compound; symmetry; case; theory; remark; result; observed
Mg3AlGaO6; R3m; -; SevenNet-l3i5 (machine-learned potential); -; formation energy from the elements -2.5 eV per atom; -
wurtzite beryllium telluride; -; under biaxial strain of -2.4% in the (0001) plane; SevenNet-l3i5 (machine-learned potential); -; "strain energy Es 9.999 meV/atom; half-trace of the in-plane stress tensor (compression negative) -3.069 GPa"; -
Cr3Te4; -; freestanding sheet; DFT-PBEsol; -; "D(E) averaged from about 0.2 eV below to about 0.2 eV above EF 0.502 states/eV per atom; spin polarization near EF 93.39 %; maximum spin magnetic moment on a single atom 3.512 Bohr magnetons"; -
KNaF2; R-3m; -; DFT-PBEsol; without LO-TO splitting; maximum zone-center phonon frequency (no LO-TO splitting) 282 1/cm; -
lutetium; P63/mmc; -; DFT-PBE; -; lowest zone-center optical phonon frequency (negative if imaginary) 68.76 1/cm; -
cesium aluminate; Fd-3m; under biaxial strain of +2% in the (001) plane; DFT-PBEsol; -; "strain energy Es 4.104 meV/atom; half-trace of the in-plane stress tensor (compression negative) 2.059 GPa"; -
ZrGeSi; C2/c; -; WC; -; D(E) averaged from about 0.2 eV below to about 0.2 eV above EF 0.327 states/eV per atom; -
tetra-auricupride (CuAu); -; -; DFT-PBEsol; -; calculated bandgap energy 0.0 eV; -
Pb5SSe4; I4/mmm; under biaxial strain of -1.5% in the (110) plane; DFT-PBEsol; -; out-of-plane strain ε⊥ for the (110) orientation 0.250 %; -
ZrGeSiO6; P2; pressurized to 10 GPa; DFT-PBEsol; doubtful; directional harmonic mean hole mass ⟨1/mh*⟩⁻¹ 2.923 m₀; -
Al4NAs3; R3m; on the lattice of Ga4NAs3; DFT-PBE; -; "average nearest-neighbor distance 2.282 Å; avg. 1NN shell distance (Al site) 2.370 Å"; -
FeSi-type ruthenium monosilicide; -; -; DFT-PBE; -; "GH 99.38 GPa; Hill-averaged Young's modulus 256.8 GPa; elastic tensor component C11 291.7 GPa; elastic tensor component C12 163.0 GPa; elastic tensor component C44 132.9 GPa"; -
Cd2ZnCl6; C2/m; under biaxial strain of +0.8% in the (010) plane; DFT (LDA); -; atomic volume 22 Å³ per atom; -
ZrSiC2; P3m1; ordering with P3m1 symmetry, 25% of pairs unlike; DFT-PBEsol; -; atomic volume 13 Å³ per atom; -
Ru2PtCuAl2; P4mm; -; DFT-PBE; not the ground state; atomic volume 14 Å³ per atom; -
Na2LiScCl6; Fm-3m; -; MS2; -; calculated minimum direct energy gap 4.324 eV; -
CsVBr3; P63/mmc; under biaxial strain of +3% in the (10-10) plane; SevenNet-l3i5 (machine-learned potential); not the ground state; "strain energy Es 4.347 meV/atom; half-trace of the in-plane stress tensor (compression negative) 0.655 GPa"; -
ZrTi2O6; C2; -; DFT-PBEsol; -; formation energy from the elements -3.1 eV per atom; -
MgZnSe2; P3m1; -; DFT-PBE; -; atomic volume 25 Å³ per atom; -
CdSnO2; P4mm; pressurized to 0.5 GPa; r²SCAN+D3(BJ); -; calculated minimum direct energy gap 1.291 eV; -
FeLa2BiO6; R-3; uniaxial strain ∥ [1-100]: +1.6%; DFT-PBE; doubtful: the gap is so narrow that the bands may be crossed or inverted; calculated bandgap energy 0.1 eV; -
Cd3S2Se; P3m1; -; GW (G0W0@LDA); -; calculated bandgap energy 1.2 eV; -
Cr3SnP; P-421m; -; DFT (LDA); doubtful; "D(E) averaged from about 0.2 eV below to about 0.2 eV above EF 0.621 states/eV per atom; spin polarization near EF 31.84 %; maximum spin magnetic moment on a single atom 2.425 Bohr magnetons"; -
calcium tellurite; P21/m; -; DFT-r2SCAN; -; directional harmonic mean hole mass ⟨1/mh*⟩⁻¹ 3.365 m₀; -
LaScAl2O6; I-42m; -; DFT-PBE; doubtful: it includes the strain energy of another functional's geometry; formation energy from the elements -3.2 eV per atom; -
Cd8SSe3Te4; C2/m; -; PET-MAD-S 1.6 (machine-learned potential); -; "GH 26.94 GPa; Hill-averaged Young's modulus 69.98 GPa"; -
zinc blende beryllium selenide; -; uniaxial strain ∥ [110]: -2%; DFT-PBEsol; without LO-TO splitting; maximum zone-center phonon frequency (no LO-TO splitting) 523 1/cm; BeSe (F-43m): highest zone-centre phonon 501 cm⁻¹ (film, Raman scattering)
In2Ga2AsSb3; Cm; under biaxial strain of +1% in the (001) plane; DFT-r2SCAN; -; atomic volume 31 Å³ per atom; -
Sr2ScMnO5F; Pmmm; -; DFT-r2SCAN; "not the ground state; doubtful: it includes the strain energy of another functional's geometry"; formation energy from the elements -3.1 eV per atom; -
CdZnPBr; Cm; -; DFT-PBE; -; formation energy from the elements -0.3 eV per atom; -
Ti4ZnGaC2; P-6m2; -; PET-OMat-S (machine-learned potential); -; formation energy from the elements -0.7 eV per atom; -
AlB3N2Sb2; P3m1; -; DFT (LDA); -; D(E) averaged from about 0.2 eV below to about 0.2 eV above EF 0.148 states/eV per atom; -